DFT results

compound, symmetry, case, method, remark, result, measured
4H-silicon carbide, -, +2.4% strain applied along the [11-20] axis, HSE06+BSE, -, refractive index at 589 nm with excitons 2.716, "unstrained SiC (4H, P63mc): refractive index 2.64 (at 600 nm)"
Cd3ZnSe4, Amm2, +3.6% shear strain between [010] and [100], HSE06, without LO-TO splitting, highest zone-center phonon 193 cm-1, -
ZnAlBiTe, R3m, -, HSE06, -, calculated band gap 0.94 eV, -
chalcopyrite CuBSe₂, I-42d, -, SOGGA11, -, lowest optical phonon at the zone centre (negative if imaginary) 59.47 cm⁻¹, -
NbMo, Cmm2, -, PBEsol, -, longitudinal speed of sound in a polycrystal 5.915 km/s; transverse speed of sound in a polycrystal 2.895 km/s; elastic Debye temperature 381.8 K, "Nb0.5Mo0.5 (alloy, bcc, Im-3m): Debye temperature 380 K (calorimetric)"
ScZrIr2, Fm-3m, -, PBEsol, -, density of states within about 0.2 eV of the Fermi level 0.777 states/eV per atom; mean Fermi velocity 4.847 10⁵ m/s, -
Cs₂BaCaZnSe₄, Cm, biaxially strained by +1% in the (010) plane, r2SCAN, -, lattice constant a 18.00 Å; lattice constant b 4.517 Å; lattice constant c 8.722 Å; density 4.094 g/cm³; mean distance to the nearest neighbour 2.916 Å; shortest distance from Ca to its first shell of neighbours 2.767 Å, -
PtPdTe4, P-3m1, -, PBEsol, without LO-TO splitting, highest zone-center phonon 188 cm-1, -
berndtite (tin disulfide), P-3m1, +0.8% strain applied along the [11-20] axis, rev-vdW-DF2, without LO-TO splitting, highest zone-center phonon 326 cm-1, "unstrained SnS2 (P-3m1): highest zone-centre phonon 339 cm⁻¹ (single crystal, room-temperature far-infrared reflectivity)"
BTe, Fmm2, -, r²SCAN+D3(BJ), -, calculated band gap 1.53 eV, -
InGa₅P₆, P31m, -, PET-OMAD-S (machine-learned potential), -, volume 20.9 Å³/atom, -
CsAg, Pm-3m, -, PBEsol, -, calculated band gap 0.00 eV, -
ScPt5Al2, I4/mmm, -, PET-OMat-S (machine-learned potential), -, formation energy -1.07 eV/atom, -
InGaS₂, R3m, -, HSE06+D3(BJ), -, formation energy -0.75 eV/atom, -
PbCdSnS₃, P3m1, biaxially strained by +1.5% in the (0001) plane, SevenNet-0 (machine-learned potential), without LO-TO splitting, highest zone-center phonon 240 cm-1, -
LaCO₃F, P-62m, shear strain of +3.6% between the [0001] and [11-20] directions, PBEsol, -, energy relative to the unstrained cell 1.783 meV/atom; shear stress 1.294 GPa, -